Computed values

| compound | space group | case | theory | remark | result | observed |
|---|---|---|---|---|---|---|
| MgCdTe2 | P-4m2 | - | DD-r2SCANH | - | calculated minimum direct band gap 2.669 eV | - |
| AgSc4AlSe8 | P-42m, no. 111 | - | r2SCAN | - | calculated minimum direct band gap 1.957 eV | - |
| C5FeO5 | C2/c, no. 15 | +2% biaxial strain in the (001) plane, other dimensions held | evGW0@r2SCAN | - | calculated minimum direct band gap 6.924 eV | - |
| GaAl4N5 | I-4 | +3% uniaxial strain along [110], other dimensions held | HSE06 | - | calculated minimum direct band gap 4.621 eV | - |
| NaCl3 | R-3m, no. 166 | - | DSH | - | calculated minimum direct band gap 5.546 eV | - |
| Li5BiO5 | C2/m, no. 12 | - | DD-r2SCANH | - | calculated minimum direct band gap 4.589 eV | - |
| Ag4CuAuNb2Te8 | I-4m2, no. 119 | - | revPBE0 | - | calculated minimum direct band gap 2.504 eV | - |
| ordered MgSn0.5Si0.5N2 | I-42m, no. 121 | at 4.5 GPa | TPSS | - | calculated minimum direct band gap 1.975 eV | - |
| ordered In0.2Al0.8Sb0.8As0.2 | I-4, no. 82 | - | LDA | - | calculated minimum direct band gap 1.224 eV | - |
| SbSeO | I4/mmm, no. 139 | - | sX-LDA | - | calculated minimum direct band gap 0.403 eV | - |
| Sc2LiAgTe4 | Ima2, no. 46 | - | r2SCANh | - | calculated minimum direct band gap 1.167 eV | - |
| C12H14Ru | P2_12_12_1, no. 19 | at 3 GPa | HSE06+D3(BJ) | - | calculated minimum direct band gap 4.126 eV | - |
| CS2 | Pbcn, no. 60 | - | HISS | - | calculated minimum direct band gap 4.465 eV; directionally averaged hole effective mass (harmonic mean) 1.336 m0 | - |
| NaLiRaSnSe4 | I-4, no. 82 | -0.8% biaxial strain in the (001) plane | PBEsol | - | calculated minimum direct band gap 1.910 eV | - |
| MgZnO2 | I-42d | -0.75% biaxial strain in the (001) plane | HSE06 | - | calculated minimum direct band gap 3.766 eV | MgZnO2 (alloy, P63mc): band gap = 4.5 eV (film) |
| NaBeP | P6_3/mmc, no. 194 | - | revTPSS | - | calculated minimum direct band gap 1.870 eV | - |
| C2N2S2Se | Pnma, no. 62 | at 1 GPa | HSE06+D3(BJ) | - | calculated minimum direct band gap 3.471 eV; directionally averaged hole effective mass (harmonic mean) 1.815 m0 | - |
| GaAlSe3 | Cmc21 | +2% uniaxial strain along [001], other dimensions held | DD-RSH-CAM | - | calculated minimum direct band gap 1.937 eV | - |
| Mg2Zn5O7 | Imm2, no. 44 | Imm2 order with 29% unlike pairs | r2SCAN | - | calculated minimum direct band gap 1.613 eV | - |
| BiIrF6 | R-3, no. 148 | - | HSE06 | - | calculated minimum direct band gap 3.841 eV | - |
| Al3B3N3SbP2 | P31m, no. 157 | +0.75% biaxial strain in the (0001) plane | evGW0@PBEsol | - | calculated minimum direct band gap 1.376 eV; median photon energy hν for optical transitions 6.477 eV | - |
| ordered SrCd0.5Zn0.5OS | P3m1, no. 156 | - | LAK | - | calculated minimum direct band gap 2.810 eV | - |
| SnSe2 | C2/c, no. 15 | - | LDA | doubtful: the gap is so narrow that the bands may be crossed or inverted | calculated minimum direct band gap 0.099 eV | SnSe2 (CdI2 type (C6), P-3m1): smallest direct gap = 1.62 eV (direct transition, optical absorption) |
| Sc2Si2O7 | Fd-3m, no. 227 | on the lattice of Sc2Ti2O7 | mBJ | - | calculated minimum direct band gap 4.228 eV | - |
| Cu2CrSe4 | I-42m, no. 121 | +2% uniaxial strain along [001] | r2SCANh | - | calculated minimum direct band gap 0.978 eV | - |
| AgAl3As2Se2 | P-4m2 | - | PBEsol+D3(BJ) | - | calculated minimum direct band gap 1.207 eV | - |
| Ga3BP4 | Amm2, no. 38 | - | SCAN+rVV10 | - | calculated minimum direct band gap 1.141 eV | - |
| ordered Mg0.25Hg0.5Zn0.25Te | P-4m2, no. 115 | +0.5% uniaxial strain along [001] | DD-RSH-CAM | - | calculated minimum direct band gap 1.302 eV | - |
| ordered Cs0.5Rb0.5Ag3Se2 | Cm, no. 8 | - | MS0 | - | calculated minimum direct band gap 0.383 eV | - |
| stannite Cu2CdGeSe4 | I-42m | - | HSE06 | - | calculated minimum direct band gap 0.955 eV | band gap = 1.2 eV (α, stannite type) |
| Tl2PdF3Br | Amm2, no. 38 | - | B1WC | - | calculated minimum direct band gap 2.671 eV | - |
| Nb3VO8F4 | Pmm2, no. 25 | - | evGW0@r2SCAN | - | calculated minimum direct band gap 3.693 eV | - |